DFT results

Ni2ScSi2 (I4/mmm) was studied in PBE, where its volume equals 14.0 A^3/atom.
Al2CuTa (I4/mmm) was studied in PBE+SOC, where its DOS within ~0.2 eV of EF equals 1.063 states/eV per atom and its avg. Fermi velocity vF equals 2.652 10⁵ m/s.
Within PBEsol, ZnTe (Cmcm) is found to have a density of 6.997 g/cc, a mean distance to the closest neighbouring atom of 2.838 Å, a lattice parameter a of 3.991 Å, a lattice constant b of 6.949 Å, a cell parameter along the c axis of 6.604 Å and an average of the 8 shortest interatomic distances from the Zn site of 2.955 Å. When ZnTe (zinc blende, F-43m) is measured, the density is 5.54 g/cm³.
Within MACE-MPA-0 (machine-learned potential), Cd2InAlO5 (P63/mmc) is found to have a formation energy per atom of -1.81 eV/atom.
BiAuK2I6 (Fm-3m) was studied in PBEsol, where its density equals 4.960 g/cc, its mean distance to the closest neighbouring atom equals 3.162 Å, its lattice parameter a equals 11.86 Å and its average of the 6 shortest interatomic distances from the Au site equals 2.884 Å.
Within r2SCAN, Mo2Nb3HfC3 (P3m1) is found to have a DOS within ~0.2 eV of EF of 0.473 states/eV per atom.
Within SevenNet-l3i5 (machine-learned potential), BaSrRu2O6 (Amm2) is found to have a wavenumber of the lowest-lying optical phonon at the Brillouin zone centre (negative if imaginary) of 87.60 cm^-1.
HfLa2GeO7 (Cm) (P = 5 GPa) was studied in PBE, where its calculated Eg (direct) equals 2.949 eV.
A freestanding sheet of VSe2 was studied in PBEsol (remark: doubtful), where its DOS within ~0.2 eV of EF equals 0.731 states/eV per atom, its spin polarization near the Fermi level equals -11.13 % and its highest spin moment of any atom equals 0.254 μ_B.
In3Ru (P42/mnm) was studied in PBEsol, where its calculated Eg (direct) equals 0.585 eV.
As2Sb2S3Se3 (R3m) (P = 1 GPa) was studied in PBE+D3(BJ), where its direction-averaged hole mass mh (harmonic mean) equals 0.798 m₀.
Within PBEsol, SnTi2Ba3O9 (Cmmm) is found to have a volume of 13.1 A^3/atom.
Within revPBE, a freestanding sheet of WSSe (uniaxially strained in-plane by +3%, normal to a shortest lattice vector) is found to have an electron affinity of 3.90 eV.
CoRh (R-3m) was studied in PBE, where its DOS within ~0.4 eV of EF equals 1.407 states/eV per atom and its highest spin moment of any atom equals 1.853 μ_B.
Within PBE+D3(BJ), ZrHf2Se4Te2 (C2/m) (ε_biax = +1.2% in the (100) plane) is found to have a volume of 26.5 A^3/atom.
Within PBEsol, TiHfPb2O6 (P4/mmm) (P = 8 GPa) is found to have a calculated bandgap of 1.54 eV.
AlInN2 (P4/mmm) (at 3 GPa) was studied in LDA, where its volume equals 10.3 A^3/atom.
Within PBE, ScOCl (P4/nmm) (remark: doubtful) is found to have a cell parameter along the c axis of 8.541 Å.
HfMn2 (P63/mmc) (-1% biaxial strain in the (11-20) plane) was studied in PET-MAD-S 1.6 (machine-learned potential), where its volume equals 13.7 A^3/atom. Experiment gives unstrained HfMn2 (P63/mmc) a volume of 14.79 Å³/atom (diffraction).
Within LDA, Ba3ZrPb2O9 (P4/mmm) (remark: doubtful) is found to have a DOS within ~0.4 eV of EF of 0.046 states/eV per atom.
Within PBEsol, CaSn2AsBi (P3m1) is found to have a formation energy per atom of -0.24 eV/atom.
rhombohedral In2O3 was studied in SevenNet-0 (machine-learned potential) (remark: without LO-TO splitting), where its maximum zone-center phonon frequency (no LO-TO splitting) equals 548 cm^-1. In experiments on In2O3 (R-3c), the highest zone-centre phonon is 590 cm⁻¹ (the highest Raman-active mode, of Eg symmetry, at room temperature, by Raman scattering, on a powder).
Within r2SCAN, sillimanite (Al2SiO5) (ε_biax = +1.6% in the (100) plane) is found to have a lattice parameter a of 7.547 Å, a lattice constant b of 5.860 Å, a cell parameter along the c axis of 7.617 Å, a density of 3.195 g/cc, a mean distance to the closest neighbouring atom of 1.685 Å and a minimum first-shell distance around Al of 1.715 Å. Experimentally, Al2SiO5 (sillimanite, Pnma) has a = 7.49 Å (approximate, on the paper's own axes). Experimentally, unstrained Al2SiO5 (fibrolite (sillimanite), Pnma) has a density of 3.25 g/cm³.
Within PBEsol, CaH2 (P42/mnm) (P = 16 GPa) (remark: without LO-TO splitting) is found to have a maximum zone-center phonon frequency (no LO-TO splitting) of 1585 cm^-1.
ZnCaO2 (Cmmm) was studied in revPBE, where its direction-averaged hole mass mh (harmonic mean) equals 3.691 m₀.
Within PET-MAD-S 1.6 (machine-learned potential), PbSnSi2Ge4 (Fmm2) (ε_biax = -3% in the (001) plane) is found to have a volume of 25.0 A^3/atom.
CdGeBr6 (R3) was studied in LDA (remark: doubtful: it includes the strain energy of another functional's geometry), where its formation energy per atom equals -0.89 eV/atom.
Ni3Cu3Si2 (Pmm2) was studied in PET-OMat-S (machine-learned potential) (remark: without LO-TO splitting), where its maximum zone-center phonon frequency (no LO-TO splitting) equals 332 cm^-1.
Within LDA, Al2B2N3Sb (Amm2) is found to have a DOS within ~0.2 eV of EF of 0.186 states/eV per atom.
Pt3S4 (Fd-3m) was studied in PBEsol (remark: without LO-TO splitting), where its maximum zone-center phonon frequency (no LO-TO splitting) equals 436 cm^-1.
Within PBE, MoOsSe2Te2 (P2/m) is found to have a calculated bandgap of 0.00 eV.
Within PET-OMat-S (machine-learned potential), Nb2TaP3 (P-6m2) is found to have an elastic stiffness coefficient c44 of 180.9 GPa.